Computed values

Crystal & Space group & Case & Method & Remark & Result & expt. \\
\hline
hexagonal ZrSSe & P63mc, hexagonal & - & r²SCAN+D3(BJ) & - & computed max. energy gap near EF 1.016 eV; computed occupied-unoccupied gap 1.016 eV & ZrSSe (alloy, P-3m1): band gap 1.32 eV (optical absorption) \\
gupeiite (triiron silicide) & - & Fe-site vanadium (next to 8 Fe), 1/24 substitution & GGA-PBEsol & - & density of states N(E) averaged over approximately EF ± 0.4 eV 0.865 states/eV per atom; spin polarisation of the electronic states near the Fermi level 29.58 %; total spin magnetic moment of the cell 30.61 μB; largest atomic spin magnetic moment 2.511 μB & - \\
trigonal Nb2MoAl3N6 & P3m1, trigonal & neutral missing Al atom (v_Al) (site 3 of 3), 48-atom supercell, elemental reference states & optPBE-vdW & doubtful: it includes the strain energy of another functional's geometry & formation enthalpy 5.84 eV & - \\
monoclinic GaAlPSb & Pm, monoclinic & Al-site Sn (Sn_Al) (site 1 of 3), 1/12 substitution & WC & doubtful: it includes the strain energy of another functional's geometry & ΔE_sub 1.42 eV & - \\
monoclinic Ca3Mg7Zn2 & C2/m, monoclinic & neutral missing Mg atom (v_Mg) (6-fold site), 36-atom supercell & GGA-PBEsol & - & density of states N(E) averaged over approximately EF ± 0.4 eV 0.619 states/eV per atom & - \\
orthorhombic LiScTi2O6 & Pmc21, orthorhombic & neutral Ti antisite on the Sc site (Ti_Sc), 40-atom supercell, elemental reference states & HSE & - & formation enthalpy 1.95 eV & - \\
orthorhombic Rb2Tl3AgO2S & Pmm2, orthorhombic & - & r²SCAN & doubtful: the gap is so narrow that the bands may be inverted & orientationally averaged effective hole mass (harmonic average) 0.407 m₀ & - \\
monoclinic Fr2SbAs2 & C2/m, monoclinic & - & HSE & - & V/N 46.2 Å3/atom & - \\
tetragonal BaGa3Al(1 0 0) & I4mm, tetragonal & film thickness 6.8 Å & rev-vdW-DF2 & - & WF 3.75 eV & - \\
monoclinic PdAgO2 & P2/m, monoclinic & - & r²SCAN & - & average distance from Pd to its 4 nearest neighbors 2.016 Å & - \\
orthorhombic Ti5In & Amm2, orthorhombic & - & SevenNet-l3i5 (machine-learned potential) & - & heat of formation -0.10 eV per atom & - \\
A15 tungsten(3 1 1) & - & film thickness 5.1 Å & HSE & - & WF 4.22 eV & W (bcc, Im-3m): work function 4.5 eV (single crystal, (311) face, probe-hole field emission microscopy) \\